{"formula": "Ti4ZnInN2", "sg": "P-6m2", "case": "-2% uniaxial strain along [1-100]", "xc": "DFT (PBEsol)", "volume [Å³ per atom]": 13.2}
{"formula": "tetragonal PtS", "sg": "P4_2/mmc, #131", "case": "biaxially strained by -2.4% in the (110) plane", "xc": "PET-OMat-S (machine-learned potential)", "volume [Å³ per atom]": 18.9, "expt.": "unstrained PtS (P42/mmc): volume = 18.36 Å³/atom (diffraction)"}
{"formula": "Cs2PuCl6", "sg": "P-3m1", "case": "+1.6% biaxial strain in the (11-20) plane", "xc": "PET-OMat-S (machine-learned potential)", "remark": "without LO-TO splitting", "highest zone-center phonon [cm⁻¹]": 279}
{"formula": "InN", "sg": "F-43m", "case": "-2.4% biaxial strain in the (001) plane", "xc": "DFT (PBEsol)", "energy relative to the unstrained cell [meV/atom]": 8.018, "mean in-plane stress, positive in tension [GPa]": -3.471}
{"formula": "hexagonal CsSrCO3F", "sg": "P-6m2, #187", "xc": "r2SCAN meta-GGA", "volume [Å³ per atom]": 17.7}
{"formula": "trigonal InGa3Al4N8", "sg": "P3m1, #156", "xc": "r2SCAN meta-GGA", "calculated band gap [eV]": 1.77}
{"formula": "orthorhombic Zr2CrPt", "sg": "Cmmm, #65", "xc": "BLYP", "magnetic moment [μB per atom]": 0.11}
{"formula": "monoclinic RbNaI2O6", "sg": "Pm, #6", "xc": "r2SCAN meta-GGA", "hole mass (harmonic mean over directions) [m_e]": 0.612}
{"formula": "Cu2CdSnSSe3", "sg": "Cm", "case": "+3% uniaxial strain along [010], other dimensions held", "xc": "HISS", "calculated smallest direct gap [eV]": 1.231, "energy relative to the unstrained cell [meV/atom]": 6.829, "uniaxial stress, positive in tension [GPa]": 3.042}
{"formula": "tetragonal Pd4Zn2GaSn", "sg": "P4/mmm, #123", "xc": "GAM", "formation energy [eV per atom]": -0.66}
{"formula": "hexagonal NbNiGe", "sg": "P-62m, #189", "xc": "r2SCAN meta-GGA", "density of states within about 0.2 eV of the Fermi level [states/eV per atom]": 0.753, "energy relative to the P4/nmm structure [meV/atom]": 29.00}
{"formula": "orthorhombic MgZr2Ta", "sg": "Cmmm, #65", "xc": "DFT (PBEsol)", "volume [Å³ per atom]": 20.8}
{"formula": "monoclinic Rb4K4SeS3", "sg": "Pm, #6", "xc": "optB88-vdW", "calculated band gap [eV]": 2.10}
{"formula": "trigonal Ca2ZnTe3", "sg": "P-3m1, #164", "xc": "HSE06 hybrid DFT", "electron effective mass [electron masses]": 0.34}
{"formula": "chalcopyrite GaAlAs2", "xc": "B1WC", "calculated band gap [eV]": 2.07}
{"formula": "monoclinic MgCdSnSe2S", "sg": "Cm, #8", "xc": "DFT-LDA", "remark": "doubtful: it includes the strain energy of another functional's geometry", "energy of mixing from MgCdSnS3 and MgCdSnSe3 in the P3m1 structure [meV/atom]": 5.213}